DFT results

formula; space group; case; experiment; theory; remark; result
RuSi₂; Fm3̄m; -; -; SCAN; -; "average DOS within approximately ±0.2 eV of the Fermi level 0.702 states/eV per atom; average electron speed at the Fermi level 5.892 10⁵ m/s"
CSi₃O₈; Cmmm; -; -; DFT-PBEsol; without LO-TO splitting; highest Γ-point phonon frequency 959 cm⁻¹
Ga2Al2SnO8; C2/m; +1% biaxial strain in the (100) plane; -; DFT-r2SCAN; doubtful; direction-averaged hole mass mh (harmonic mean) 3.186 m_0
Na₂AgBi₃S₆; C2/m; (001)-plane biaxial strain: +1%; -; DFT-PBE; -; "longest Na bond length in the first coordination shell 2.978 Å; ε⊥ (normal to the (001) plane) -1.138 %"
Pb4Sn3Te7; C2/m; +3% uniaxial strain along [100]; -; DFT-PBE; -; "strain-induced change in total energy 7.538 meV per atom; uniaxial normal stress (compression negative) 2.267 GPa"
WCo3Si4; R3; -; -; SevenNet-l3i5 (machine-learned potential); -; lowest optical-branch frequency at the BZ center (negative for an imaginary mode) 131.7 cm⁻¹
Tl3AsSe2S; Cm; +1.6% uniaxial strain along [001]; -; DFT-r2SCAN; -; "direction-averaged hole mass mh (harmonic mean) 0.467 m_0; strain-induced change in total energy 0.432 meV per atom; uniaxial normal stress (compression negative) 0.290 GPa"
Si₂GeN₄; P2₁/m; -2% strain applied along the [100] axis; -; GFN1-xTB (tight binding); -; average electron effective mass 0.95 m_0
carborundum; P3m1; -; SiC (R3m): volume = 10.34 Å³/atom (diffraction); DFT-PBEsol; -; V/N 10.4 Å3/atom
In₄GaBP₆; Cm; -; -; DFT (LDA); -; ΔHf -0.12 eV per atom
ordered Ba₀.₅Sr₀.₅Hf₀.₅Zr₀.₅O₃; F4̄3m; -; -; DFT-PBEsol; -; V/N 14.2 Å3/atom
ordered Sr₀.₅Ca₀.₅ZrO₃; Imm2; -; -; SevenNet-l3i5 (machine-learned potential); -; ΔHf -3.23 eV per atom
glaserite K₁.₅Na₀.₅SO₄; -; at 5 GPa; -; DFT-PBEsol; -; calculated Eg 6.10 eV
ordered In₀.₄Al₀.₆P₀.₄As₀.₆; R3m; at 2 GPa; -; MACE-MPA-0 (machine-learned potential); -; V/N 23.8 Å3/atom
ordered Zn₀.₅Cd₀.₅Ga₂O₄; F4̄3m; (001)-plane biaxial strain: -3%; -; DFT-PBEsol; -; "D_calc 6.454 g/cm^3; ⟨dNN⟩ 1.981 Å; minimum distance from Zn to its nearest neighbors 2.001 Å; longest Zn bond length in the first coordination shell 2.001 Å; ε⊥ (normal to the (001) plane) 4.013 %"
MnFeCo₃Ni₃; P4mm; (001)-plane biaxial strain: +1.5%; -; DFT-PBEsol; -; ε⊥ (normal to the (001) plane) -1.647 %
ZrVP₂Cl₂; -; isolated sheet, using the ZrVAs₂Cl₂ cell parameters; -; revPBE; -; net spin moment 0.16 μB per atom
SnPtS₄; P3̄m1; biaxially strained by +2% in the (0001) plane, cell otherwise fixed; -; r2SCAN+rVV10; -; average electron effective mass 0.46 m_0
WC-type niobium(III) nitride; -; (101̄0)-plane biaxial strain: -0.8%; -; DFT (LDA); -; average DOS within approximately ±0.2 eV of the Fermi level 0.124 states/eV per atom
MgZrF6; Fm-3m; at 20 GPa; -; DFT-PBE; -; εs 6.9
Mg₅CdO₆; Cm; -; -; DFT (LDA); -; direction-averaged hole mass mh (harmonic mean) 2.721 m_0
TeMoO₆; -; isolated sheet; -; DFT-PBE; doubtful; workfunction 9.44 eV
ordered AlAs₀.₂₅P₀.₇₅; P4̄3m; (111)-plane biaxial strain: +1.5%; -; GFN1-xTB (tight binding); -; V/N 21.9 Å3/atom
Sc₂CS; P3m1; (0001)-plane biaxial strain: -2.25%; -; DFT-PBE; -; V/N 19.6 Å3/atom
CoAg₃Cu₂Sn₆; P3̄m1; +2% strain applied along the [112̄0] axis; -; DFT-PBEsol; -; calculated Eg 0.00 eV
Ti2Mo2S3Se5; P3m1; -; -; PBE+D3(BJ); -; V/N 19.3 Å3/atom
rock-salt lead monoselenide; -; -; band gap = 0.28 eV (cubic, direct); GW (G0W0 from PBE); -; calculated Eg 0.71 eV
fluorite-type CrO2; Fm-3m; -; -; PW91; doubtful: it includes the strain energy of another functional's geometry; E − E_rutile 263.4 meV per atom
TiPt₃SSe₇; Pm; -; -; r2SCAN+D3(BJ); -; "a-axis lattice constant 6.246 Å; cell parameter along the b axis 3.652 Å; unit cell dimension c 11.25 Å; D_calc 7.880 g/cm^3; ⟨dNN⟩ 2.467 Å; interaxial angle β in the conventional cell 90.40 deg"
Mg₃SeTe₂; P3m1; -; -; DFT-PBEsol; without LO-TO splitting; highest Γ-point phonon frequency 301 cm⁻¹
NbAl₅; P6₃22; -; -; RPBE; -; V/N 16.7 Å3/atom
B2 ZrRu; Pm3̄m; at 2 GPa; -; DFT-r2SCAN; -; average DOS within approximately ±0.2 eV of the Fermi level 0.253 states/eV per atom